Calculated properties

Ag2 Si1 Te4 Zn1 in No. 82
functional: r²SCAN and r²SCAN+rVV10
static relative permittivity: 11.1

monoclinic HfO2 in No. 14
functional: r2SCAN meta-GGA
heat capacity per unit mass at constant volume and 298 K: 0.268 kJ/(kg K)

Bi3 F1 O4 in No. 13
functional: r2SCAN meta-GGA
remark: without LO-TO splitting
highest Γ-point phonon frequency: 642 cm^-1

Au1 K1 Na2 O2 in No. 58
functional: r2SCAN meta-GGA
Au a-axis RMS displacement at 298 K: 0.098 Å
r.m.s. amplitude of vibration of gold parallel to the b axis at 298 K: 0.115 Å
rms vibrational amplitude of gold in the c direction at 298 K: 0.101 Å
O a-axis RMS displacement at 298 K: 0.117 Å
r.m.s. amplitude of vibration of oxygen parallel to the b axis at 298 K: 0.130 Å
rms vibrational amplitude of oxygen in the c direction at 298 K: 0.111 Å

Ca6 O8 Ru1 in No. 225
functional: r2SCAN meta-GGA
average second-order on-site IFC of Ca atoms: 151 N/m
average second-order on-site IFC of Ru atoms: 429 N/m
average second-order on-site IFC of O atoms: 148 N/m

Mn1 O6 Y3 in No. 36
functional: r²SCAN+U
O a-axis RMS displacement at 298 K: 0.089 Å
r.m.s. amplitude of vibration of oxygen parallel to the b axis at 298 K: 0.078 Å
rms vibrational amplitude of oxygen in the c direction at 298 K: 0.076 Å

ordered Ba0.25Sr2.75AlO4F in No. 89
functional: r2SCAN meta-GGA
maximum phonon frequency: 823 cm^-1
highest zone-center longitudinal optical phonon frequency: 823 cm^-1
mean phonon frequency: 298 cm^-1
Debye temperature θD from the average phonon frequency: 571 K
maximum phonon gap: 183 cm^-1
ZPVE: 55.4 meV atom⁻¹

ordered Mg0.4Cd0.2Zn0.4Te in No. 119
functional: r²SCAN and r²SCAN+rVV10
static relative permittivity: 9.1

Ba1 Ca1 Sn1 in No. 62
functional: r2SCAN meta-GGA
dω_max/dP: 7.7 cm-1/GPa
Grueneisen coefficient of the highest-lying vibrational mode: 1.33
min. Grüneisen γ (modes ≥ 50 cm-1): 0.8
bulk modulus (K): 30 GPa

I3 O9 Tl1 in No. 148
functional: r²SCAN+rVV10
average second-order on-site IFC of Tl atoms: 208 N/m
average second-order on-site IFC of I atoms: 574 N/m
average second-order on-site IFC of O atoms: 209 N/m

Ba2SrHf2O7 in I4/mmm, holes
functional: r²SCAN + SOC
Seebeck coefficient (1e+18 cm⁻³ doping, 600 K): 840 μV/K
Seebeck coefficient (1e+19 cm⁻³ doping, 600 K): 641 μV/K
Seebeck coefficient (1e+20 cm⁻³ doping, 600 K): 443 μV/K
Seebeck coefficient (1e+21 cm⁻³ doping, 600 K): 246 μV/K

Cu2 Fe1 S4 Si1 in No. 31
functional: r²SCAN and HSE06
ωLO,max: 530 cm^-1

Ga1 Mn1 Nd3 S7 in No. 173, at 300 K
functional: r2SCAN meta-GGA
phonon frequency below which 50% of the heat is carried for a grain size of 100 nm: 41 cm^-1
phonon frequency below which 90% of the heat is carried for a grain size of 100 nm: 108 cm^-1

I3 Np1 in No. 63
functional: r²SCAN+rVV10
E_form: -1.43 eV atom⁻¹
experiment: formation enthalpy -120 kcal/mol (298 K)

Ba6 O18 Sc2 W3 in No. 166
functional: r2SCAN meta-GGA
mean vibrational wavenumber of the Ba sublattice: 106 cm^-1
mean vibrational wavenumber of the Sc sublattice: 284 cm^-1
mean vibrational wavenumber of the W sublattice: 193 cm^-1
mean vibrational wavenumber of the O sublattice: 408 cm^-1

In3 Rh1 in No. 136, Rh 3d core level, reference: rhodium, in space group 225
functional: r2SCAN meta-GGA
BE relative to EF: 307.26 eV
binding energy shift ΔEB: 0.06 eV
initial-state core-level shift: -0.34 eV
final-state screening contribution to the chemical shift: 0.40 eV

Ba2 Cl7 Gd1 in No. 14, at 300 K
functional: r²SCAN+rVV10
lattice thermal conductivity (κl) along [100]: 0.65 W/(m K)
lattice thermal conductivity along [010]: 0.60 W/(m K)
c-axis lattice thermal conductivity: 0.71 W/(m K)

Al2 Be1 S4 in No. 121
functional: r2SCAN meta-GGA
rms vibrational amplitude of beryllium in the c direction at 298 K: 0.094 Å
root-mean-square displacement of beryllium perpendicular to the c axis at 298 K: 0.100 Å
rms vibrational amplitude of aluminum in the c direction at 298 K: 0.091 Å
root-mean-square displacement of aluminum perpendicular to the c axis at 298 K: 0.084 Å
rms vibrational amplitude of sulfur in the c direction at 298 K: 0.088 Å
root-mean-square displacement of sulfur perpendicular to the c axis at 298 K: 0.089 Å

F8 Mn1 Y2 in No. 12
functional: r²SCAN+U
root-mean-square displacement of Y along one axis at 0 K: 0.036 Å
root-mean-square displacement of Mn along one axis at 0 K: 0.050 Å
root-mean-square displacement of F along one axis at 0 K: 0.060 Å

O8 Pd1 Sn2 Sr2 in No. 12
functional: r2SCAN meta-GGA
heat capacity per unit mass at constant volume and 298 K: 0.388 kJ/(kg K)

scheelite-type SrMoO4 in I41/a
functional: r2SCAN meta-GGA
remark: without LO-TO splitting
highest Γ-point phonon frequency: 902 cm^-1
experiment: highest zone-centre phonon 887 cm⁻¹ (powder, Raman)

F6 Na2 U1 in No. 147
functional: r²SCAN+U
lattice vibrational free energy at 50 K: 43 meV atom⁻¹
lattice vibrational free energy at 100 K: 40 meV atom⁻¹
lattice vibrational free energy at 200 K: 26 meV atom⁻¹
lattice vibrational free energy at 298 K: 3 meV atom⁻¹
lattice vibrational free energy at 600 K: -110 meV atom⁻¹
lattice vibrational free energy at 1000 K: -318 meV atom⁻¹

Cd(C2H6OS)2(SCN)2 in P-1, electrons
functional: r²SCAN + SOC
Seebeck coefficient (1e+18 cm⁻³ doping, 900 K): -772 μV/K
Seebeck coefficient (1e+19 cm⁻³ doping, 900 K): -573 μV/K
Seebeck coefficient (1e+20 cm⁻³ doping, 900 K): -375 μV/K
Seebeck coefficient (1e+21 cm⁻³ doping, 900 K): -174 μV/K

F6 Sc1 Tl3 in No. 225, free holes
functional: HSE06 + SOC
maximum PF/τ at room temperature: 20 ×10¹⁰ W/(m K² s)
maximum PF/τ at 600 K: 31 ×10¹⁰ W/(m K² s)
maximum PF/τ at 900 K: 32 ×10¹⁰ W/(m K² s)

orthorhombic CsClO4, free holes
functional: r²SCAN + SOC
remark: The holes are so heavy that they may hop rather than move in bands, which the calculation assumes
Seebeck coefficient (1e+18 cm⁻³ doping, 900 K): 933 μV/K
Seebeck coefficient (1e+19 cm⁻³ doping, 900 K): 735 μV/K
Seebeck coefficient (1e+20 cm⁻³ doping, 900 K): 536 μV/K
Seebeck coefficient (1e+21 cm⁻³ doping, 900 K): 337 μV/K

As2 Ba1 Sr2 in No. 164
functional: r²SCAN+rVV10
ΔE_hull: 2 meV atom⁻¹
cohesive energy: 3.80 eV atom⁻¹
ρ_calc: 4.28 g/cc

Ca1 O3 Se1 in No. 14
functional: r2SCAN meta-GGA
dω_max/dP: 4.7 cm-1/GPa
Grueneisen coefficient of the highest-lying vibrational mode: 0.33
min. Grüneisen γ (modes ≥ 50 cm-1): 0.2
bulk modulus (K): 59 GPa

CaIrO3-type MgSiO3, CB electrons
functional: HSE06 + SOC
Seebeck coefficient (1e+18 cm⁻³ doping, 300 K): -373 μV/K
Seebeck coefficient (1e+19 cm⁻³ doping, 300 K): -186 μV/K
Seebeck coefficient (1e+20 cm⁻³ doping, 300 K): -55 μV/K

Sr2FeH6 in Fm-3m
functional: r2SCAN meta-GGA
static relative permittivity: 9.7

Gd6IrO12 in R-3
functional: r2SCAN meta-GGA
ΔE_hull: 0.0 meV atom⁻¹
cohesive energy: 6.59 eV atom⁻¹
ρ_calc: 8.25 g/cc
energy of formation including the spin-orbit interaction: -3.154 eV atom⁻¹

NbFeSb in F-43m, electrons
functional: HSE06 + SOC
Seebeck coefficient (1e+18 cm⁻³ doping, 300 K): -454 μV/K
Seebeck coefficient (1e+19 cm⁻³ doping, 300 K): -261 μV/K
Seebeck coefficient (1e+20 cm⁻³ doping, 300 K): -99 μV/K
Seebeck coefficient (1e+21 cm⁻³ doping, 300 K): -20 μV/K

Cd1 Se1 in No. 136
functional: r²SCAN+rVV10 and r²SCAN
band center of the strongest IR absorption: 159 cm^-1
highest infrared intensity among the vibrational modes: 108 km/mol
sum of IR intensities: 304 km/mol
ωLO,max: 221 cm^-1
experiment: Cd1 Se1 (phase not stated): zone-centre LO phonon 25.7 meV, or 207 cm⁻¹ (mode labelled Gamma15)